Benchmark for TmCu2In (Fm-3m)

Volume: lab: 17.25 Å³/atom (diffraction) | calculated: r²SCAN 17.31 Å³/atom; PBEsol 17.39 Å³/atom; PET-OMat-S (machine-learned potential) 17.68 Å³/atom
Lattice constant a: lab: 6.539 Å (MnCu2Al type) | calculated: PBEsol 6.528 Å